compound  symmetry  observed  theory  remark  top zone-centre optical mode [cm⁻¹]
CaSrS2  R-3m, #166  -  r2SCAN+rVV10  without LO-TO splitting  263
HfLa2N2S2  I4/mmm, #139  -  r2SCAN meta-GGA  without LO-TO splitting  578
BeK4P2  R-3m, #166  -  r2SCAN+rVV10  without LO-TO splitting  878
YAG (yttrium aluminium garnet)  -  highest zone-centre phonon = 857 cm⁻¹ (garnet, powder, 300 K, Raman spectroscopy)  r2SCAN meta-GGA  without LO-TO splitting  868
Sr2InRuO6  P21/c  -  r2SCAN meta-GGA  without LO-TO splitting  753
Bi2Pd2Sr  P4/nmm, #129  -  r2SCAN+rVV10  has imaginary modes; without LO-TO splitting  162
Tl5Te2Br  I4/mcm, #140  -  r2SCAN+rVV10  has imaginary modes; without LO-TO splitting  107
VTaAg6Se8  P-4m2, #115  -  r2SCAN+rVV10  without LO-TO splitting  312